* monoclinic HfO2 (space group P21/c), neutral O vacancy (4-fold site), 24-atom cell: LDA calculated widest gap in the density of states around E_F 2.284 eV, calculated HOMO-LUMO gap 1.222 eV [experimental value: undoped HfO2 (monoclinic, P21/c): band gap = 5.7 eV]
* Ni₃Zn₂O₈ (space group P6₃mc), V_Zn× defect (4-fold site), calculated in a cell of 26 atoms: r2SCANh calculated widest gap in the density of states around E_F 0.671 eV, calculated HOMO-LUMO gap 0.671 eV, net spin magnetisation per cell 2 μ_B, maximum spin magnetic moment on a single atom 0.548 μ_B
* YSc2InN4 (space group I4/mmm): PBEsol single-crystal elastic constant C33 339.8 GPa, single-crystal elastic constant C44 126.3 GPa
* NaLiNb₂O₆ (space group R3), H_O defect (4-fold site), 1 of 24 replaced: r²SCAN ΔE_sub 4.87 eV
* GaAl₄As₅(100) (space group Imm2), film 4.0 angstroms in thickness: r²SCAN ionization potential (IP) 5.82 eV
* ZnSnAl₄O₈ (space group C2/m), N_O defect (next to 3 Al), 12.5% N doping: r2SCAN+D3(BJ) calculated widest gap in the density of states around E_F 2.303 eV, calculated HOMO-LUMO gap 0.000 eV
* Na₅Li₃HfO₆ (space group R3): SevenNet-0 (machine-learned potential) polycrystalline shear modulus in the Voigt-Reuss-Hill approximation 35.21 GPa, aggregate Young's modulus Y (VRH) 89.18 GPa, maximum zone-centre phonon frequency ω_max of the modelled cell 625.7 cm⁻¹, Poisson's ratio ν_H in the Hill approximation 0.266, polycrystalline P-wave velocity 5.456 km/s, transverse sound velocity v_t of the polycrystalline aggregate 3.079 km/s
* silicon diselenide(110) (space group I4̄2d), film 8.5 angstroms in thickness: WC ionization potential (IP) 6.11 eV
* manganese aluminum germanide, slab cut parallel to the (100) plane, roughly 8 angstroms thick: r²SCAN net magnetic moment μ 0.94 μB/atom
* Ni3Sn2 (space group Pnma): r²SCAN atomic volume 14.9 Å^3/atom
* Zr₂Sn₂S₃Se₅ (space group P1), P_Se defect (site 4 of 5), 1 of 10 replaced: vdW-DF (remark: doubtful: it includes the strain energy of another functional's geometry) ΔE_sub 1.80 eV
* CdFe₂Sb₂P₆O₂₄ (space group R3̄): PET-OMat-S (machine-learned potential) atomic volume 13.2 Å^3/atom
* fcc Ir (space group Fm-3m), (110) surface, 12.2 Å film: r2SCAN+rVV10 (remark: doubtful: it includes the strain energy of another functional's geometry) surface energy σ 3.50 J m⁻²
* Cd₄ZnTe₅ (space group Imm2): HSE06 calculated bandgap 1.51 eV [experimental value: Cd0.8Zn0.2Te (alloy, F-43m): optical gap = 1.57 eV (300 K, transmission cut-on energy, optical transmission)]
* MnCoAlSi (space group F4̄3m): PBEsol enthalpy of formation -0.49 eV/atom
* WMo₃Se₄Te₄ (space group P3m1): rVV10 unit cell dimension a 3.473 Å, lattice parameter c 27.41 Å
* MoSeTe (space group P3̄m1), atomically thin sheet, 4 layers thick: PBE+D3(BJ) nearest-neighbor distance averaged over all atoms 2.598 Å, out-of-plane distance between the outermost atoms 23.28 Å, avg. interlayer spacing 6.566 Å
* zinc-blende GaBi (space group F-43m), neutral Bi interstitial, 32-atom cell, Ga-rich: AM05 (remark: doubtful: it includes the strain energy of another functional's geometry) defect formation energy 1.87 eV
* MnFeNi (space group P3m1), (11-20) surface, 4.9 Å film: MACE-MPA-0 (machine-learned potential) surface energy σ 2.41 J m⁻²
* orthorhombic BaCl2 (space group Pnma), (001) surface, 4.7 Å film: r²SCAN electron affinity χ 1.76 eV
* BiSb₃SeTe₅, atomically thin sheet: r2SCAN+D4 ionization potential (IP) 5.06 eV
* CdGeBr₆ (space group R3), atomically thin sheet, 3 layers thick: LDA (remark: doubtful) electron affinity χ 5.54 eV
* SrRu2As2 (space group I4/mmm), (100) surface, 6.2 Å film: PET-OMat-S (machine-learned potential) surface energy σ 1.28 J m⁻²
* WMoS3Te (space group Pmn21): PBE+D3(BJ) atomic volume 19.1 Å^3/atom
* ruthenium (space group Fm3̄m): PBEsol unit cell dimension a 3.766 Å, crystal density 12.57 g/cc, nearest-neighbor distance averaged over all atoms 2.663 Å, minimum interatomic distance 2.663 Å [experimental value: Ru (P63/mmc): density = 12.36 g/cm³ (298 K, X-ray)]
* ZrTi₃O₈ (space group C222), Ta_Ti defect (site 1 of 2), 1 of 9 replaced: mBJ net spin magnetisation per cell 0.991 μ_B, maximum spin magnetic moment on a single atom 0.206 μ_B
* Hf₂CN (space group P1̄), Ti_Hf defect (next to 2 C and 4 N), 1 of 16 replaced: PBEsol ΔE_sub 0.52 eV
* Ir2PtCu2Al3 (space group Cmm2), Mn substituting for Pt, 1 in 4: r²SCAN density of states within about 0.4 eV of the Fermi energy 0.364 states/eV per atom, spin polarisation in the vicinity of the Fermi level -2.43 %, net spin magnetisation per cell 4.07 μ_B, maximum spin magnetic moment on a single atom 3.701 μ_B
* WC-type NbN (space group P-6m2), (11-20) surface, 14.8 Å film: PBE work function 4.09 eV [experimental value: NbN (phase not stated): work function = 3.92 eV]
* zinc-blende CdTe (space group F-43m), (110) surface, 4.6 Å film: HSE06@PBE calculated bandgap 2.68 eV [experimental value: bulk CdTe (F-43m): band gap = 1.51 eV (single crystal, 300 K, optical absorption)]
* Bi₂Te₂Se, Bi_Se× defect in a sheet, calculated in a cell of 35 atoms: HSEsol calculated widest gap in the density of states around E_F 0.555 eV, calculated HOMO-LUMO gap 0.176 eV, net spin magnetisation per cell 1 μ_B, maximum spin magnetic moment on a single atom 0.291 μ_B
* MgTiO3, sheet: LDA ionization potential (IP) 5.44 eV